Simulation summary

formula; space group; method; remark; mean atomic volume [A^3/atom]; expt.
MnFe3; Cmmm; PBE; -; 11.3; -
Si5C3; P-43m; PBE; -; 12.7; -
Li4MnFe3As4O16; Pm; CHGNet 0.3.0 (machine-learned potential); not the ground state; 11.8; -
InGaO3; R3c; r2SCAN+D3(BJ); -; 11.0; InGaO3 (P63/mmc): volume = 11.42 Å³/atom (diffraction)